How well do first-principles methods describe NaTbTe2 (R-3m)?

Lattice constant a
- expt.: 4.411 Å (alpha-NaFeO2 type, rhombohedral, 300 K, synchrotron powder XRD)
- calculated, GGA-PBEsol: 4.39 Å

Lattice constant c
- expt.: 22.456 Å (alpha-NaFeO2 type, rhombohedral, 300 K, synchrotron powder XRD)
- calculated, GGA-PBEsol: 22.25 Å